Calculated properties

* Ti<sub>3</sub>Nb<sub>2</sub>Mo<sub>2</sub> (C2/m): DFT (PBEsol) lowest optical phonon at the zone centre (negative if imaginary) 109.4 cm⁻¹
* Zr3TiNb2Ge4 (Amm2): r2SCAN meta-GGA calculated band gap 0.00 eV
* Au<sub>3</sub>Cu<sub>2</sub> (R-3m), keeping the Pt<sub>3</sub>Cu<sub>2</sub> lattice: r2SCAN meta-GGA mean distance to the nearest neighbour 2.621 Å, mean distance from the Au site to its 12 nearest neighbours 2.724 Å
* SrPb<sub>2</sub>Hf<sub>3</sub>O<sub>9</sub> (Cmmm): MACE-MPA-0 (machine-learned potential) lowest optical phonon at the zone centre (negative if imaginary) -103.0 cm⁻¹
* In<sub>3</sub>GaP<sub>3</sub>Sb (Cm): HSE06 hybrid DFT calculated band gap 0.27 eV
* Ga<sub>2</sub>SeTe<sub>2</sub> (R-3m): HISS+SOC calculated band gap 0.00 eV; vs experiment: Ga2SeTe2 (defect zincblende with ordered vacancy planes, F-43m): band gap = 1.22 eV (optical transmission and reflectance)
* 1T-VS2 (P-3m1), at 4.5 GPa: r2SCAN meta-GGA calculated band gap 0.00 eV
* In3GaAl2P6 (C222): MS0 calculated smallest direct gap 2.082 eV
* CuCd2AlTe4 (I-42m): DFT (PBEsol) hole mass (harmonic mean over directions) 0.183 m_e, shear modulus (Hill average) 18.44 GPa, Young's modulus (Hill average) 49.08 GPa, elastic constant C11 63.56 GPa, elastic constant C12 40.00 GPa
* AuBiAs (P213): SOGGA density of states within about 0.4 eV of the Fermi level 0.426 states/eV per atom
* Pt7Ni3 (C2/m), spins ferromagnetic: DFT (PBEsol) energy of formation -0.06 eV/atom; vs experiment: Pt0.7Ni0.3 (alloy, Fm-3m): formation enthalpy = -7.238 kJ/mol (298 K, solid solution, from solid Pt and Ni)
* LaLuO3 (P3m1): r2SCAN meta-GGA hole mass (harmonic mean over directions) 1.230 m_e